antiperovskite Mn3PdN (Pm-3m): calculated and measured properties

### Volume
| source | value | notes |
|---|---|---|
| DFT (PBE) | 12.04 Å³/atom | calculated |
| DFT (r2SCAN) | 12.6 Å³/atom | calculated |
| experiment | 12.60 Å³/atom | diffraction |